Calculated properties

CrS2 [P-3m1], +2.4% uniaxial strain along [1-100], other dimensions held / rev-vdW-DF2 / density of states N(E) averaged over approximately E$_{F}$ ± 0.2 eV: 0.676 states/eV per atom / mean Fermi velocity ⟨v$_{F}$⟩: 2.657 10⁵ m/s / spin polarization near E$_{F}$: 84.73 % / maximum local spin moment: 2.332 Bohr magnetons / E$_{strain}$: 3.756 meV per atom / uniaxial tensile stress (negative in compression): 2.997 GPa
face-centered cubic Ir / GGA-PBEsol / density of states N(E) averaged over approximately E$_{F}$ ± 0.2 eV: 0.895 states/eV per atom / mean Fermi velocity ⟨v$_{F}$⟩: 8.041 10⁵ m/s / polycrystalline shear modulus in the Voigt-Reuss-Hill approximation: 241.5 GPa / E$_{VRH}$: 600.9 GPa / elastic modulus C$_{11}$: 649.6 GPa / elastic modulus C$_{12}$: 262.4 GPa; vs experiment: shear modulus 209.86 GPa, Young's modulus 517 GPa (polycrystal, annealed), C11 580 GPa (fcc, 298 K), C12 242 GPa (single crystal, 300 K)
Pt2InP [Pmn21], +1% uniaxial strain along [001] / GGA-PBEsol / cell volume per atom: 16.8 Å³/atom
MgZnO2 [R3m], +1% biaxial strain in the (10-10) plane / GGA-PBE / E$_{strain}$: 1.299 meV per atom / direction-averaged in-plane stress σ$_{ip}$ (positive for tension): 1.855 GPa
C8 Mo1 Si7 [R3m, no. 160], under an applied pressure of 4 GPa / r²SCAN+rVV10 / density of states N(E) averaged over approximately E$_{F}$ ± 0.4 eV: 0.131 states/eV per atom
Ga1 In1 Sb3 Y1 [C2/m, no. 12] / PET-OMat-S (machine-learned potential) / polycrystalline shear modulus in the Voigt-Reuss-Hill approximation: 12.18 GPa / E$_{VRH}$: 33.25 GPa / ν$_{VRH}$: 0.365 / isotropic aggregate V$_{P}$: 2.979 km/s / polycrystalline transverse sound velocity: 1.375 km/s / elastic Debye temperature θ$_{D}$: 152.9 K
rock-salt BaSe [Fm-3m] / GW (G0W0 from LDA) / calculated electronic band gap: 2.88 eV; vs experiment: band gap 3.6 eV
Mo1 O3 [Pna2$_{1}$, no. 33], applied [001]–[010] shear of +2.25% / RPBE / hole eff. mass (directional harmonic avg.): 3.527 m_e